Experiment gives Cs2CrO4 (Pnma) a refractive index of 1.753 (powder, at 589 nm, middle principal value, grain immersion in white light). At the r2SCAN shifted to the HSE06 gap level, Cs2CrO4 (Pnma, no. 62) shows a refractive index n (λ → ∞) of 1.82, a clamped-ion dielectric permittivity ε(∞) of 3.32, a refractive index at 589 nm of 1.87, a birefringence Δn at long wavelengths of 0.009, a birefringence Δn at 589 nm of 0.011 and an Abbe number of 24.

At the r2SCAN+U shifted to the HSE06 gap level, Sc2Cr2O7 (C2/m, no. 12) shows a refractive index n (λ → ∞) of 2.08, a clamped-ion dielectric permittivity ε(∞) of 4.34, a refractive index at 589 nm of 2.16, a birefringence Δn at long wavelengths of 0.126, a birefringence Δn at 589 nm of 0.159 and an Abbe number of 19.

According to r2SCAN+rVV10 shifted to the HSE06 gap, C15H10O2 (P-1, no. 2) has a refractive index n (λ → ∞) of 1.91, a clamped-ion dielectric permittivity ε(∞) of 3.66, a refractive index at 589 nm of 2.02, a birefringence Δn at long wavelengths of 0.592, a birefringence Δn at 589 nm of 0.750 and an Abbe number of 9.9.

When TlInS2 (C2/c) is measured, the refractive index is 2.58 (at 1100 nm, in the basal plane, 300 K, reflection and transmission) and the electronic permittivity is 6.55 (in the basal plane, 300 K, Wemple-DiDomenico fit to the visible and near-infrared index). At the r2SCAN shifted to the HSE06 gap level, TlInS2 (R-3m, no. 166) shows a refractive index n (λ → ∞) of 2.93, a clamped-ion dielectric permittivity ε(∞) of 8.56, a refractive index at 589 nm of 3.36, a birefringence Δn at long wavelengths of 0.317, a birefringence Δn at 589 nm of 0.617 and a threshold energy for direct absorption of 1 per micrometer of 2.05 eV.

At the r2SCAN+U shifted to the HSE06 gap level, Rb4La3CeO8 (R-3m, no. 166) shows a refractive index n (λ → ∞) of 1.83, a clamped-ion dielectric permittivity ε(∞) of 3.36, a refractive index at 589 nm of 1.87, a birefringence Δn at long wavelengths of 0.076, a birefringence Δn at 589 nm of 0.079 and a threshold energy for direct absorption of 1 per micrometer of 3.58 eV.

According to r2SCAN shifted to the HSE06 gap, Na3TbHo2S6 (C2/m, no. 12) has a refractive index n (λ → ∞) of 2.22, a clamped-ion dielectric permittivity ε(∞) of 4.91, a refractive index at 589 nm of 2.32, a birefringence Δn at long wavelengths of 0.115, a birefringence Δn at 589 nm of 0.142 and an Abbe number of 16.

According to r2SCAN+rVV10 shifted to the HSE06 gap, C6H5N5 (P-1, no. 2) has a refractive index n (λ → ∞) of 1.80, a clamped-ion dielectric permittivity ε(∞) of 3.23, a refractive index at 589 nm of 1.84, a birefringence Δn at long wavelengths of 0.490, a birefringence Δn at 589 nm of 0.537 and an Abbe number of 26.

According to r2SCAN shifted to the HSE06 gap, Na2AmF6 (P-1, no. 2) has a refractive index n (λ → ∞) of 1.58, a clamped-ion dielectric permittivity ε(∞) of 2.50, a refractive index at 589 nm of 1.61, a birefringence Δn at long wavelengths of 0.034, a birefringence Δn at 589 nm of 0.038 and an Abbe number of 27.

According to r2SCAN+rVV10 shifted to the HSE06 gap, C16H14FeN6S4 (P-1, no. 2) has a refractive index n (λ → ∞) of 1.83, a clamped-ion dielectric permittivity ε(∞) of 3.35, a refractive index at 589 nm of 1.88, a birefringence Δn at long wavelengths of 0.247, a birefringence Δn at 589 nm of 0.284 and a threshold energy for direct absorption of 1 per micrometer of 3.42 eV.

At the r2SCAN shifted to the HSE06 gap level, Ba2HfF8 (Cm, no. 8) shows a refractive index n (λ → ∞) of 1.55, a clamped-ion dielectric permittivity ε(∞) of 2.39, a refractive index at 589 nm of 1.56, a birefringence Δn at long wavelengths of 0.003, a birefringence Δn at 589 nm of 0.004 and an Abbe number of 95.

At the r2SCAN shifted to the HSE06 gap level, Na3Ca4(PO4)3(TeO3) (P6_3, no. 173) shows a refractive index n (λ → ∞) of 1.67, a clamped-ion dielectric permittivity ε(∞) of 2.79, a refractive index at 589 nm of 1.69, a birefringence Δn at long wavelengths of 0.034, a birefringence Δn at 589 nm of 0.038 and an Abbe number of 53.

At the r2SCAN+rVV10 shifted to the HSE06 gap level, RbGaS2 (C2/c, no. 15) shows a refractive index n (λ → ∞) of 2.05, a clamped-ion dielectric permittivity ε(∞) of 4.21, a refractive index at 589 nm of 2.12, a birefringence Δn at long wavelengths of 0.013, a birefringence Δn at 589 nm of 0.019 and an Abbe number of 22.